compound; symmetry; system; method; remark; result; measured
CaZn2Sb2; P-3m1; -; r2SCAN; -; volume per atom 25 A^3/atom; volume 25.50 Å³/atom (diffraction)
S1 Te3 Zn4; P-43m; -; r2SCAN; -; "crystallographic density Dx 5.37 g/cm³; signed distance to the hull of all other phases (positive above) 46 meV atom⁻¹; cohesion energy 2.57 eV per atom"; -
Sb1 Se3 Sr1; P212121; -; the study of doping limits (r2SCAN+rVV10, against HSE06's band edges); -; "n-type pinning energy below the CBM 0.09 eV; p-type dopability limit above the valence band edge -0.04 eV"; -
Hf2GaC; P63/mmc; -; r2SCAN; -; "elongation of the equilibrium crystal shape 1.16; flatness of the Wulff polyhedron 1; surface area fraction of the dominant form on the equilibrium crystal shape 41.1 %; average surface energy of the equilibrium crystal shape 2.12 J/m2; E_form (5 nm NP) -0.572 eV per atom; Wadell sphericity of the Wulff polyhedron 0.94"; -
tantalum zinc boride Ta4ZnB; P4/nbm; (3 3 2) face; r2SCAN; -; surface energy per unit area 2.9 J/m2; -
lanthanum yttrium oxide La3YO6; R-3; -; r2SCAN+rVV10; -; bulk modulus K 128 GPa; -
pyrochlore Sm2Sn2O7; -; -; HSE06; 4f levels left out; calculated VBM–CBM gap 4.5 eV; -
As1 Sc4 Te3; Cmmm; -; PBEsol; -; "average surface energy of the equilibrium crystal shape 0.484 J/m2; surface area fraction of the dominant form on the equilibrium crystal shape 69 %; flatness of the Wulff polyhedron 1.02; elongation of the equilibrium crystal shape 1.09; Wadell sphericity of the Wulff polyhedron 0.81; E_form (5 nm NP) -1.167 eV per atom"; -